At the r2SCAN meta-GGA level, Ga₃N₂As in P3m1 (remark: without LO-TO splitting) shows a highest zone-center phonon frequency of 640 cm-1. At the DFT (PBEsol) level, Al₂BAs₂Sb in Imm2 (remark: without LO-TO splitting) shows a highest zone-center phonon frequency of 586 cm-1. According to HSE06 hybrid DFT, Y2SnS in R-3m (remark: without LO-TO splitting) has a highest zone-center phonon frequency of 309 cm-1. At the DFT (PBEsol) level, CsYHgF₆ in P312 (uniaxially strained by +2% along [0001]) (remark: without LO-TO splitting) shows a highest zone-center phonon frequency of 440 cm-1. According to DFT (PBEsol), Hf₄ZnSnC₂ in P6̄m2 (remark: without LO-TO splitting) has a highest zone-center phonon frequency of 600 cm-1. According to rVV10, OF₂ in I4₁/amd (remark: without LO-TO splitting) has a highest zone-center phonon frequency of 922 cm-1. According to vdW-DF3-opt2, Ca2CdSe3 in Immm (remark: without LO-TO splitting) has a highest zone-center phonon frequency of 277 cm-1. At the DFT (PBEsol) level, ordered Zr₀.₅Ti₀.₅V₂ in F4̄3m (remark: without LO-TO splitting) shows a highest zone-center phonon frequency of 292 cm-1. At the DFT (PBEsol) level, half-Heusler TiIrAs in F-43m (at 4 GPa) (remark: without LO-TO splitting) shows a highest zone-center phonon frequency of 267 cm-1. According to r2SCAN meta-GGA, Rh₂ZnAl in Fm3̄m (remark: without LO-TO splitting) has a highest zone-center phonon frequency of 304 cm-1. According to DFT (PBEsol), ScAl₂N₃ in P3m1 (pressurized to 12 GPa) (remark: without LO-TO splitting) has a highest zone-center phonon frequency of 822 cm-1. According to DFT (PBEsol), ordered MgS₀.₆Se₀.₄ in Cm ((001) biaxial strain, ε = +2.4%) (remark: without LO-TO splitting) has a highest zone-center phonon frequency of 345 cm-1. According to r2SCAN meta-GGA, Zn₅Ge in C2/m (using the Pd₅Ge cell parameters) (remark: without LO-TO splitting) has a highest zone-center phonon frequency of 190 cm-1. At the HSE06 hybrid DFT level, InCu in P6₃/mmc (remark: without LO-TO splitting) shows a highest zone-center phonon frequency of 241 cm-1. According to DFT (PBEsol), MnNi₂CuN in P4/mmm (remark: not the ground state; without LO-TO splitting) has a highest zone-center phonon frequency of 613 cm-1. At the DFT (PBEsol) level, RhIn₂ in Cmc2₁ (uniaxially strained by +3% along [001]) (remark: without LO-TO splitting) shows a highest zone-center phonon frequency of 227 cm-1. According to HSE06 hybrid DFT, SnZnS₂ in P3m1 (remark: without LO-TO splitting) has a highest zone-center phonon frequency of 317 cm-1. According to r2SCAN meta-GGA, FeCu₂Zn₄ in I4/mmm (remark: without LO-TO splitting) has a highest zone-center phonon frequency of 275 cm-1. According to PET-OMAD-S+D3(BJ) (machine-learned potential), Ba₃As₂Bi in P6̄2m (remark: without LO-TO splitting) has a highest zone-center phonon frequency of 193 cm-1. According to DFT (PBEsol), MgAs₂O₆ in C2/m (remark: without LO-TO splitting) has a highest zone-center phonon frequency of 938 cm-1. At the r2SCAN meta-GGA level, Mn₂FeSi in F4̄3m (remark: not the ground state; doubtful: the run may have ended in a false, metastable or unconverged electronic or spin state; without LO-TO splitting) shows a highest zone-center phonon frequency of 334 cm-1. At the DFT (PBEsol) level, Cs4Li4PoTe3 in I4mm (remark: without LO-TO splitting) shows a highest zone-center phonon frequency of 306 cm-1. According to HSE12, ordered Sn₀.₁₂₅Ge₀.₈₇₅ in P4̄m2 (remark: without LO-TO splitting) has a highest zone-center phonon frequency of 295 cm-1. In the lab, Sn0.125Ge0.875 (alloy, diamond cubic, biaxially strained, Fd-3m) shows a highest zone-centre phonon of 291.1 cm⁻¹ (film, 300 K, Raman spectroscopy). According to PET-OMat-S (machine-learned potential), Tl2HgSiSe4 in I-42m (remark: without LO-TO splitting) has a highest zone-center phonon frequency of 381 cm-1. At the DFT (PBEsol) level, LaYOs₄ in F4̄3m (remark: without LO-TO splitting) shows a highest zone-center phonon frequency of 204 cm-1. According to HSE06 hybrid DFT, MoPt₄ in I4/m ((001) biaxial strain, ε = -0.5%) (remark: without LO-TO splitting) has a highest zone-center phonon frequency of 178 cm-1. At the PET-OMat-S (machine-learned potential) level, Ba₂PtH₄ in I4/mmm (remark: without LO-TO splitting) shows a highest zone-center phonon frequency of 1926 cm-1. According to r2SCAN meta-GGA, ordered ScTa₀.₅Nb₀.₅O₄ in P2 (remark: without LO-TO splitting) has a highest zone-center phonon frequency of 827 cm-1. At the MACE-MPA-0 (machine-learned potential) level, PdNiP in P6̄2m (remark: without LO-TO splitting) shows a highest zone-center phonon frequency of 329 cm-1. At the r2SCAN meta-GGA level, Ni₃In₂Se₂ shandite (-2.25% biaxial (112̄0) strain at constant perpendicular cell length) (remark: without LO-TO splitting) shows a highest zone-center phonon frequency of 352 cm-1. According to DFT (PBEsol), Ga3AlN4 in Cm (remark: without LO-TO splitting) has a highest zone-center phonon frequency of 851 cm-1. According to rVV10, GaSe in C2/m (using the GaTe cell parameters) (remark: without LO-TO splitting) has a highest zone-center phonon frequency of 266 cm-1. When unstrained GaSe (ε, P-6m2) is measured, the highest zone-centre phonon is 308 cm⁻¹ (298 K, A1' mode, Raman).